{"formula": "GeSi", "sg": "R3̄m, no. 166", "xc": "r²SCAN", "volumetric mass density [g/cm³]": 3.90, "energy relative to competing phases [meV atom⁻¹]": 13, "atomisation energy per atom [eV/atom]": 4.26}
{"formula": "PrO(NO3)", "sg": "P-62c", "case": "(10-10) surface", "xc": "r²SCAN", "remark": "4f levels left out", "semilocal ionization energy [eV]": 5.21, "semi-local DFT electron affinity (EA) [eV]": 3.13}
{"formula": "(NH₄)₆Tl₃Mg₈RuF₂₇", "sg": "R3̄, no. 148", "xc": "HSE", "calculated smallest direct gap [eV]": 4.24, "calculated E_g (with SOC) [eV]": 4.05, "volumetric mass density [g/cm³]": 4.10, "energy relative to competing phases [meV atom⁻¹]": 41}
{"formula": "TiSb₂", "sg": "I4/mcm, no. 140", "xc": "r²SCAN", "K_0 [GPa]": 94, "lab value": "bulk modulus = 91 GPa (CuAl2-type, resonant ultrasound spectroscopy)"}
{"formula": "Ac2Hf2O7", "sg": "Fd-3m", "case": "(110) surface", "xc": "r²SCAN", "E_surf [J/m^2]": 1.3}
{"formula": "Dion–Jacobson RbLaTa₂O₇(001) surface", "xc": "r²SCAN", "remark": "may be polar", "E_surf [J/m^2]": 1.3}
{"formula": "Ba₃Sc₂O₆(001) surface", "sg": "I4/mmm, no. 139", "case": "slab: large", "xc": "the study of adsorption in HSE06+D4 (starting from r2SCAN's structures)", "CO adsorption energy (HSE06+D4) [eV]": -0.49}
{"formula": "NaNi₂Al₂SbSi₂O₁₂", "sg": "P1̄, no. 2", "xc": "r2SCAN+U", "shear modulus G [GPa]": 24, "Young's modulus of elasticity [GPa]": 65}
{"formula": "YAg₂SnTe₄", "sg": "R3̄m, no. 166", "xc": "r²SCAN", "K_0 [GPa]": 51}
{"formula": "Ni₆PdSi(112) surface", "sg": "P4/mmm, no. 123", "xc": "r²SCAN", "work function φ [eV]": 4.9}
{"formula": "ZnRe₃N₆(101̄6) surface", "sg": "P6₃/mcm, no. 193", "xc": "r²SCAN", "E_surf [J/m^2]": 1.3}
{"formula": "LiVO(P2O7)", "sg": "P21/c", "xc": "r²SCAN", "magnetization M [μB/atom]": 0.0}